NbZrO4 [P-4m2]; r2SCAN meta-GGA (remark: doubtful: it includes the strain energy of another functional's geometry); formation energy: -3.1 eV per atom
GeTe [Pnma]; DFT-LDA; calculated smallest direct gap: 0.680 eV
ordered Zr0.2Ti0.8N [I4/m], +2.4% uniaxial strain parallel to [100]; DFT (PBE); calculated band gap: 0.0 eV
Ni [Fm-3m]; DFT (PBE); density: 8.968 g/cm³; mean distance to the nearest neighbour: 2.486 Å; lattice constant a: 3.516 Å; mean distance from the Ni site to its 12 nearest neighbours: 2.486 Å; vs experiment: density = 8.8 g/cm³, a = 3.524 Å (face-centered cubic, 300 K)
NbWSi4 [C2/m], -1% biaxial strain in the (001) plane; AM05; density of states within about 0.2 eV of the Fermi level: 0.263 states/eV per atom
InAlSb2 [P-4m2]; DFT (PBE); bulk modulus: 43 GPa
KLuAg8Sb4 [C2/m], pressure: 1.5 GPa; DFT (PBE); longest distance from K to its first shell of neighbours: 3.931 Å; change in volume: -2.734 %
Cu6AlSn [Pmm2]; DFT (PBEsol); volume: 13 Å³ per atom
Zr4C3N [Pm-3m]; DFT (PBEsol); formation energy: -1.2 eV per atom
Na2CO3 [C2/m], -1.5% biaxial strain parallel to (001); DFT (PBE) (remark: without LO-TO splitting); highest zone-center phonon: 1416 cm⁻¹; vs experiment: Na2CO3 (C2/m): highest zone-centre phonon = 1425 cm⁻¹ (film, 80 K, infrared absorption)
WReS3Se [P3m1]; PBE+D3(BJ); magnetic moment: 0.1 μB per atom
HfFeSn [Pnma]; DFT (PBE); magnetic moment: 0.0 μB per atom
W5N6 [P6_3/mcm], using the Ta5N6 cell parameters; DFT (PBE); density of states within about 0.4 eV of the Fermi level: 0.452 states/eV per atom
In2PN [P-4m2], at 2 GPa; DFT (PBEsol); calculated band gap: 0.0 eV
δ-WN [P-6m2]; DFT (PBEsol); density of states within about 0.2 eV of the Fermi level: 0.492 states/eV per atom; mean Fermi velocity: 7.380 10⁵ m/s; shear modulus (Hill average): 177.3 GPa; Young's modulus (Hill average): 464.4 GPa; energy relative to the wurtzite structure: -64.76 meV/atom; Poisson's ratio (Hill average): 0.309; vs experiment: WN (phase not stated): Young's modulus = 390 GPa (single crystal)
anatase TiO2 [I4_1/amd], +2.4% biaxial strain parallel to (001); GW (G0W0@PBEsol); calculated band gap: 3.4 eV; vs experiment: unstrained TiO2 (anatase, I41/amd): band gap = 3.2 eV
Heusler MnRu2Si [Fm-3m], +3% biaxial strain parallel to (001), zero out-of-plane strain; RPBE; magnetic moment: 0.8 μB per atom
TiYO3 [P3m1], pressure: 10 GPa; DFT (PBE); density of states within about 0.2 eV of the Fermi level: 0.383 states/eV per atom; spin polarisation near the Fermi level: 95.35 %; largest spin moment on one atom: 0.863 μB; vs experiment: TiYO3 (Pnma) at ambient pressure: ordered moment = 0.77 μB (powder, for Ti, low temperature, neutron diffraction)
ordered Ga0.75Al0.25P0.25As0.75 [R3m], -1% biaxial strain parallel to (0001); DFT (PBEsol); strain normal to the (0001) plane: 0.485 %
Pb2ScTaO6 [Pmm2]; rVV10; calculated smallest direct gap: 2.643 eV
ordered Sb0.5P0.5AsAl [Cm]; DFT (PBEsol); volume: 25 Å³ per atom
ordered In0.5Ga0.5S [P-6m2]; rev-vdW-DF2; lattice constant a: 3.744 Å; lattice constant c: 15.83 Å; density: 4.299 g/cm³; mean distance to the nearest neighbour: 2.451 Å; shortest distance from Ga to another atom: 2.392 Å
SnGeO4 [Cmmm], +4.5% uniaxial strain along [100], other dimensions held; PET-MAD-S 1.6 (machine-learned potential) (remark: without LO-TO splitting); highest zone-center phonon: 770 cm⁻¹
NbAl5 [P-3m1]; DFT (PBEsol); lowest optical phonon at the zone centre (negative if imaginary): 24.90 cm⁻¹